crystal & space group & system & theory & remark & result & measured \\
\hline
2H-GaAs & - & - & GW (G0W0@PBE) & - & calculated minimum vertical band gap 0.841 eV & GaAs (F-43m): band gap = 1.4 eV (300 K) \\
Na$_{3}$PS$_{2}$Se$_{2}$ & Fmm2, orthorhombic & - & DFT (PBE) & - & volume per atom 23.7 A^3/atom & - \\
rock-salt LiCl & Fm-3m & - & DFT (PBEsol) & - & G$_{Hill}$ 23.74 GPa; Hill Young's modulus E$_{H}$ 58.14 GPa; elastic stiffness c11 63.59 GPa; elastic stiffness c12 20.96 GPa; elastic stiffness c44 25.51 GPa & shear modulus = 19.26 GPa (rock salt, 295 K, Hill average of measured single-crystal constants, ultrasonic pulse), Young's modulus = 47.97 GPa (NaCl structure, polycrystal, 298 K, Voigt-Reuss-Hill average of single-crystal constants, from single-crystal elastic constants), C11 = 49.27 GPa (single crystal, 295 K), C12 = 22.8 GPa (NaCl structure, single crystal, 298 K, adiabatic, ultrasonic), C44 = 24.6 GPa (rock-salt, single crystal, 298 K) \\
zinc-blende GaN & - & under 4 GPa pressure & DFT (PBE) & - & calculated energy band gap 1.71 eV & GaN (zinc blende, F-43m) at ambient pressure: band gap = 3.28 eV (direct) \\
PbGeO$_{2}$ & Cm, monoclinic & - & rev-vdW-DF2 & - & m$_{e}$* 0.39 m_0 & - \\
CoSe & P6$_{3}$/mmc, hexagonal & +0.5% uniaxial deformation along [0001] & DFT (PBEsol) & - & lattice parameter a 3.550 Å; c-axis length 5.140 Å; calculated density 8.166 g/cc; average nearest-neighbor distance ⟨d$_{NN}$⟩ 2.419 Å; shortest Co nearest-neighbour distance 2.419 Å; maximum first-shell Co–neighbour separation r$_{max}$ 2.570 Å & unstrained CoSe (NiAs type, P63/mmc): density = 7.65 g/cm³; unstrained CoSe (freboldite, P63/mmc): a = 3.61, c = 5.28 Å \\
CdZn$_{2}$S$_{3}$ & P3m1, trigonal & -3.6% uniaxial deformation along [1$\bar{1}$00] & DFT-LDA & - & calculated minimum vertical band gap 1.070 eV & - \\
infinite-layer CaCoO$_{2}$ & P4/mmm, tetragonal & - & MACE-MPA-0 (machine-learned potential) & - & lowest q = 0 optical phonon frequency ν$_{opt}$ (minus sign if imaginary) -55.37 1/cm & - \\
TiGe & P6$_{3}$/mmc, hexagonal & - & DFT-LDA & - & volume per atom 20.3 A^3/atom & - \\
Ta2CrC3 & P-3m1 & - & PET-OMat-S (machine-learned potential) & - & volume per atom 10.4 A^3/atom & - \\
rock-salt TiC & Fm$\bar{3}$m, cubic & (111) plane strained biaxially by +3%, remaining dimensions unchanged & DFT (PBE) & doubtful & average Fermi velocity 5.176 10⁵ m/s & - \\
Ge3Si3N8 & P-6 & +1% biaxial strain in the (0001) plane & DFT (PBE) & - & volume per atom 11.8 A^3/atom & - \\
CuAu-ordered GaSb$_{0.5}$As$_{0.5}$ & P$\bar{4}$m2, tetragonal & - & HSE06 hybrid DFT & - & calculated minimum vertical band gap 0.687 eV & GaSb0.5As0.5 (alloy, F-43m): band gap = 0.81 eV \\
GaSe & - & sheet & HSE06@PBE & - & ionisation energy 6.00 eV & - \\
NbW$_{2}$MoS$_{8}$ & Pmm2, orthorhombic & +2% equibiaxial strain in (010) & DFT-LDA & - & mean density of states in a window of roughly ±0.4 eV centred on E$_{F}$ 0.224 states/eV per atom & - \\
Cd$_{2}$MgPb & P6$_{3}$/mmc, hexagonal & - & DFT (PBEsol) & doubtful: the k-mesh, or the interpolation on it, may be too coarse & mean density of states in a window of roughly ±0.2 eV centred on E$_{F}$ 0.333 states/eV per atom & - \\
In4NPAs2 & Cm & +1% biaxial strain in the (001) plane & DFT (PBE) & - & volume per atom 25.1 A^3/atom & - \\
NiZnSe$_{2}$ & R$\bar{3}$m, rhombohedral & - & PET-OMat-S (machine-learned potential) & - & lowest q = 0 optical phonon frequency ν$_{opt}$ (minus sign if imaginary) 61.61 1/cm & - \\
Co5Ga3Al2 & R-3m & - & r2SCAN meta-GGA & doubtful: it includes the strain energy of another functional's geometry & enthalpy of formation -0.32 eV/atom & - \\
cubic BaZrO3 & Pm-3m & - & DFT (PBE) & without LO-TO splitting & highest Γ-point phonon frequency 469 1/cm & highest zone-centre phonon = 516 cm⁻¹ (cubic perovskite, single crystal, infrared reflectivity with Kramers-Kronig analysis) \\
Sc3GaO6 & R3 & - & r2SCAN meta-GGA & doubtful & m$_{h}$* (harmonic average over directions) 1.570 m_0 & - \\
BaSi$_{6}$N$_{8}$ & Imm2, orthorhombic & - & r2SCAN meta-GGA & - & m$_{h}$* (harmonic average over directions) 1.688 m_0 & - \\
alpha-BeCl$_{2}$ & Ibam, orthorhombic & -1% equibiaxial strain in (100) & MACE-MPA-0+D3(BJ) (machine-learned potential) & - & lowest q = 0 optical phonon frequency ν$_{opt}$ (minus sign if imaginary) 62.42 1/cm & - \\
ordered In$_{0.4}$Al$_{0.6}$P & Imm2, orthorhombic & -2% equibiaxial strain in (100) & DFT (PBEsol) & without LO-TO splitting & highest Γ-point phonon frequency 454 1/cm & - \\
Mg2CdHgTe4 & Cm & -1% biaxial strain in the (010) plane & DFT (PBE) & - & volume per atom 35.1 A^3/atom & - \\
TaPt4S10 & C2/m & -1% biaxial strain in the (100) plane & PBE+D3(BJ) & - & maximum first-shell S–neighbour separation r$_{max}$ 2.480 Å; strain along the (100) plane normal 0.906 % & - \\
PtGe$_{3}$Se$_{3}$Te & P4/mmm, tetragonal & -1% uniaxial deformation along [110] & DFT (PBEsol) & - & volume per atom 20.8 A^3/atom & - \\
CdHgMn2S4 & P3m1, No. 156 & - & DFT (PBEsol) & not the ground state & highest spin magnetic moment among all atomic sites 4.127 μB & - \\
ordered AlSb$_{0.75}$P$_{0.25}$ & P$\bar{4}$3m, cubic & - & MACE-MPA-0 (machine-learned potential) & - & volume per atom 27.2 A^3/atom & - \\
L10 NiFe & - & +1.6% uniaxial deformation along [001] & DFT (PBEsol) & without LO-TO splitting & highest Γ-point phonon frequency 291 1/cm & - \\
MgZn4O5 & R3m & -1.5% biaxial strain in the (0001) plane & MACE-MPA-0 (machine-learned potential) & - & E$_{strain}$ 4.232 meV per atom; direction-averaged in-plane stress σ$_{ip}$ (positive for tension) -3.697 GPa & - \\
HfNbTi2O8 & Pmmm & - & optB88-vdW & - & mean density of states in a window of roughly ±0.4 eV centred on E$_{F}$ 0.465 states/eV per atom & - \\